{"formula": "orthorhombic ordered LaPtSi₀.₅Ge₀.₅", "sg": "Imm2, no. 44", "case": "1 + 1 superlattice", "xc": "GGA-PBE", "average volume per atom [Å³ per atom]": 22.8}
{"formula": "monoclinic ordered In₀.₅Al₀.₂₅Ga₀.₂₅P₀.₅As₀.₅", "sg": "Pm, no. 6", "case": "1 + 1 superlattice", "xc": "MACE-MPA-0 (machine-learned potential)", "average volume per atom [Å³ per atom]": 25.0}
{"formula": "vacancy-ordered double perovskite Rb₂SnCl₆", "sg": "Fm3̄m, no. 225", "xc": "GGA-PBEsol", "average volume per atom [Å³ per atom]": 28.6, "experiment": "volume 28.94 Å³/atom (diffraction)"}
{"formula": "CuAu-type Ga₀.₅In₀.₅P", "xc": "MS2", "average volume per atom [Å³ per atom]": 23.1}
{"formula": "MnCoCuAl", "sg": "P4mm", "xc": "GGA-PBE", "remark": "not the ground state", "average volume per atom [Å³ per atom]": 12.6}
{"formula": "orthorhombic Na₂AuAs", "sg": "Cmcm, no. 63", "xc": "PET-OMAD-S (machine-learned potential)", "average volume per atom [Å³ per atom]": 22.2}
{"formula": "HfZrSiGeO8", "sg": "P2", "case": "2 + 2 superlattice", "xc": "GGA-PBEsol", "average volume per atom [Å³ per atom]": 10.0}
{"formula": "CsK3Cd2Hg2Sb4", "sg": "Pm", "case": "1 + 1 superlattice", "xc": "PET-MAD-S 1.6+D3(BJ) (machine-learned potential)", "average volume per atom [Å³ per atom]": 34.8}
{"formula": "hexagonal ordered CoS₀.₅Se₀.₅", "sg": "P6̄m2, no. 187", "xc": "GGA-PBEsol", "average volume per atom [Å³ per atom]": 13.0}
{"formula": "LaBiTe2F2", "sg": "P3m1", "case": "1 + 1 superlattice", "xc": "r²SCAN", "average volume per atom [Å³ per atom]": 27.5}
{"formula": "LiMg", "sg": "P-3m1", "case": "2 + 2 superlattice", "xc": "LAK", "average volume per atom [Å³ per atom]": 21.5}
{"formula": "monoclinic ordered PbSnSTe₀.₅Se₀.₅", "sg": "Pm, no. 6", "case": "1 + 1 superlattice", "xc": "GGA-PBEsol", "average volume per atom [Å³ per atom]": 27.2}
{"formula": "hexagonal PdPtAu₂", "sg": "P6̄m2, no. 187", "case": "1 + 1 superlattice", "xc": "LDA", "average volume per atom [Å³ per atom]": 15.6}
{"formula": "trigonal PbSiGe₂", "sg": "P3m1, no. 156", "xc": "GGA-PBEsol", "average volume per atom [Å³ per atom]": 26.0}
{"formula": "monoclinic ordered Hf₀.₅Zr₀.₅TiN", "sg": "P2₁, no. 4", "case": "2 + 2 superlattice", "xc": "PET-MAD-S 1.6 (machine-learned potential)", "average volume per atom [Å³ per atom]": 13.9}
{"formula": "tetragonal ordered Mg₀.₂₅Zn₀.₂₅Cd₀.₅O", "sg": "P4̄m2, no. 115", "case": "2 + 2 superlattice", "xc": "WC", "average volume per atom [Å³ per atom]": 14.0}
{"formula": "CdHgZn2Te4", "sg": "P3m1", "case": "2 + 2 superlattice", "xc": "Stillinger-Weber (force field)", "average volume per atom [Å³ per atom]": 31.0}
{"formula": "hexagonal ordered W₀.₅Mo₀.₅SeS", "sg": "P6̄m2, no. 187", "case": "4 + 4 superlattice", "xc": "LDA", "average volume per atom [Å³ per atom]": 18.2}
{"formula": "orthorhombic Al₄P₃N", "sg": "Amm2, no. 38", "xc": "PET-OMAD-S (machine-learned potential)", "average volume per atom [Å³ per atom]": 17.5}
{"formula": "tetragonal LiBiTe₂", "sg": "I4₁/amd, no. 141", "xc": "GGA-PBEsol", "average volume per atom [Å³ per atom]": 29.0}
{"formula": "rhombohedral InGaSbBi", "sg": "R3m, no. 160", "case": "4 + 4 superlattice", "xc": "GGA-PBEsol", "average volume per atom [Å³ per atom]": 33.3}
{"formula": "Cs2Pb2Br3Cl3", "sg": "R-3m", "case": "1 + 1 superlattice", "xc": "r²SCAN", "average volume per atom [Å³ per atom]": 38.7}
{"formula": "orthorhombic ordered In₀.₅Ga₀.₅As₀.₂₅Sb₀.₇₅", "sg": "Pmm2, no. 25", "xc": "GGA-PBE", "average volume per atom [Å³ per atom]": 31.5}
{"formula": "tetragonal ordered Al₀.₅Ga₀.₅P", "sg": "P4̄m2, no. 115", "case": "1 + 1 superlattice", "xc": "GGA-PBE", "average volume per atom [Å³ per atom]": 20.9}
{"formula": "monoclinic ordered ZnSe₀.₅Te₀.₂₅S₀.₂₅", "sg": "Pm, no. 6", "case": "1 + 1 superlattice", "xc": "optB88-vdW", "average volume per atom [Å³ per atom]": 24.7}
{"formula": "monoclinic ordered PdSi₀.₅Ge₀.₅", "sg": "P2₁/c, no. 14", "case": "2 + 2 superlattice", "xc": "GGA-PBEsol", "average volume per atom [Å³ per atom]": 15.2}
{"formula": "monoclinic LiGaSeS", "sg": "P2/m, no. 10", "case": "1 + 1 superlattice", "xc": "LDA", "average volume per atom [Å³ per atom]": 17.0}
{"formula": "triclinic Co₂Ir₂NiCu₃", "sg": "P1, no. 1", "case": "2 + 2 superlattice", "xc": "GGA-PBE", "average volume per atom [Å³ per atom]": 12.4}
{"formula": "monoclinic Pb₃CdSe₄", "sg": "C2/m, no. 12", "xc": "r²SCAN", "average volume per atom [Å³ per atom]": 27.8}
{"formula": "trigonal IrPt", "sg": "P3̄m1, no. 164", "case": "2 + 2 superlattice", "xc": "GGA-PBEsol", "average volume per atom [Å³ per atom]": 14.6}
{"formula": "AuCuPd", "sg": "P2/m", "case": "1 + 1 superlattice", "xc": "GGA-PBEsol", "average volume per atom [Å³ per atom]": 14.5}
{"formula": "trigonal NaBiTeSe", "sg": "P3m1, no. 156", "case": "2 + 2 superlattice", "xc": "GGA-PBE", "average volume per atom [Å³ per atom]": 38.7}